First-principles data

At the DFT-PBEsol level, a (001) slab of CoCu$_2$ in I4/mmm (film 22.0 angstroms in thickness) shows a magnetization M of 0.53 μB per atom.

At the DFT-HSE06 level, a (10$\bar{1}$1) slab of CaAl2Si2-type BaCd$_2$As$_2$ in P$\bar{3}$m1 (film 7.1 angstroms in thickness) shows an ionization energy of 4.04 eV.

At the DFT-PBE level, a neutral silicon vacancy (site 4 of 5) in GeSi$_5$C$_5$Sn in Cm (calculated in a cell of 36 atoms) shows a N(E) within ~0.4 eV of E$_F$ of 0.034 states/eV per atom.

At the PET-OMat-S (machine-learned potential) level, the (11-20) surface of WC-type NbN in P-6m2 (5.9 Å film) shows a surface formation energy of 2.66 J/m^2.

At the DFT-PBEsol level, a neutral Ni vacancy in CoNiSi4 in P4/mmm (24-atom cell, from the pure elements) shows a formation enthalpy of 2.68 eV.

At the DFT (LDA) level, Cd$_2$TiSnO$_6$ in R3 shows a K$_0$ of 162 GPa.

At the MACE-MPA-0 (machine-learned potential) level, a neutral O vacancy (next to 1 Ge and 2 Si) in GeSiO4 in P21/c (36-atom cell, from the pure elements) shows a formation enthalpy of 5.28 eV.

In experiments on Sn (I41/amd), the vacancy formation energy is 0.5 eV (positron annihilation). According to GFN1-xTB (tight binding), a neutral single vacancy in alpha-tin in Fd$\bar{3}$m (32-atom supercell, referenced to the pure elements) has a formation enthalpy of 1.34 eV.

At the PET-MAD-S 1.6 (machine-learned potential) level, a (11$\bar{2}$0) slab of GaBNSb in P3m1 (film 5.2 angstroms in thickness) shows a surface formation energy of 0.35 J/m^2.

Measurements on LaPt5 (P6/mmm) find a = 5.39, c = 4.38 Å (quoted from Pearson's handbooks). At the DFT-PBEsol level, LaPt$_5$ in P6/mmm shows a lattice parameter along the a axis of 5.377 Å and a lattice parameter c of 4.367 Å.

At the DFT-PBEsol level, the (100) surface of PdNiSi2 in Pmn21 (5.1 Å film) (remark: doubtful: it includes the strain energy of another functional's geometry) shows a surface formation energy of 1.64 J/m^2.

At the DFT-PBEsol level, InAlGaSbAs2 in C2 shows a heat of formation of -0.21 eV/atom.